First-principles data

* GaYK$_{2}$Te$_{4}$ [No. 82]: HSE06 calculated smallest valence-to-conduction band separation at the same k-point 2.13 eV
* BiSeI [P3m1]: HSE06+D3 calculated smallest valence-to-conduction band separation at the same k-point 1.95 eV, density 7.09 g/cc, energy above the convex hull of competing phases 25 meV atom⁻¹; vs experiment: BiSeI (Pnma): smallest direct gap 1.39 eV (film, room-temperature photoluminescence peak), density 7.16 g/cm³ (298 K, X-ray)
* KAsO2 [Pbcm]: PBE calculated smallest valence-to-conduction band separation at the same k-point 3.97 eV
* RhTe$_{6}$Cl$_{3}$ [No. 167]: HSE06 calculated smallest valence-to-conduction band separation at the same k-point 1.84 eV
* CsTeO$_{3}$ [No. 160]: HSE06 calculated smallest valence-to-conduction band separation at the same k-point 0.97 eV
* In$_{2}$Mg$_{2}$Se$_{5}$ [No. 164]: HSE06 calculated smallest valence-to-conduction band separation at the same k-point 1.45 eV
* ZnBa$_{3}$Sb$_{2}$O$_{9}$ [No. 194]: r2SCANh calculated smallest valence-to-conduction band separation at the same k-point 4.10 eV, calculated band gap in the presence of spin-orbit coupling 4.10 eV, density 6.70 g/cc, energy above the convex hull of competing phases -35 meV atom⁻¹
* Al$_{2}$GaP$_{3}$ [No. 36]: r2SCANh calculated smallest valence-to-conduction band separation at the same k-point 2.95 eV, density 2.94 g/cc, energy above the convex hull of competing phases 10 meV atom⁻¹
* PtCs$_{2}$Po$_{2}$ [No. 71]: HSE06 calculated smallest valence-to-conduction band separation at the same k-point 1.97 eV
* BiPbO$_{2}$Cl [No. 63]: r2SCAN+rVV10 calculated smallest valence-to-conduction band separation at the same k-point 2.48 eV; vs experiment: optical gap 2.45 eV (at an unstated temperature, by diffuse reflectance, on a powder)
* SnBe$_{2}$Ba$_{2}$O$_{6}$ [No. 166]: HSE06 calculated smallest valence-to-conduction band separation at the same k-point 4.77 eV, density 5.82 g/cc, energy above the convex hull of competing phases 46 meV atom⁻¹
* hexagonal Gd$_{2}$O$_{3}$: HSE06 calculated smallest valence-to-conduction band separation at the same k-point 5.83 eV, density 8.47 g/cc; vs experiment: Gd2O3 (C2/m): optical gap 5.1 eV (roughly, at an unstated temperature, by electron energy-loss spectroscopy, on a thinned polycrystal); Gd2O3 (phase not stated): density 7.407 g/cm³ (powder, 288 K, printed as relative density)
* Be$_{5}$Se$_{3}$S$_{2}$ [No. 36]: HSE06 calculated smallest valence-to-conduction band separation at the same k-point 4.39 eV, density 3.61 g/cc, energy above the convex hull of competing phases 16 meV atom⁻¹
* BeLiBO$_{3}$ [No. 1]: r2SCANh calculated smallest valence-to-conduction band separation at the same k-point 8.46 eV, density 2.65 g/cc, energy above the convex hull of competing phases 61 meV atom⁻¹
* Na$_{2}$MnSO$_{4}$F$_{2}$ [No. 2]: r²SCAN calculated smallest valence-to-conduction band separation at the same k-point 3.28 eV
* SnCsBrCl$_{2}$ [No. 123]: HSE06 calculated smallest valence-to-conduction band separation at the same k-point 0.81 eV; vs experiment: SnCsBrCl2 (alloy, Pm-3m): band gap 2.42 eV (diffuse reflectance)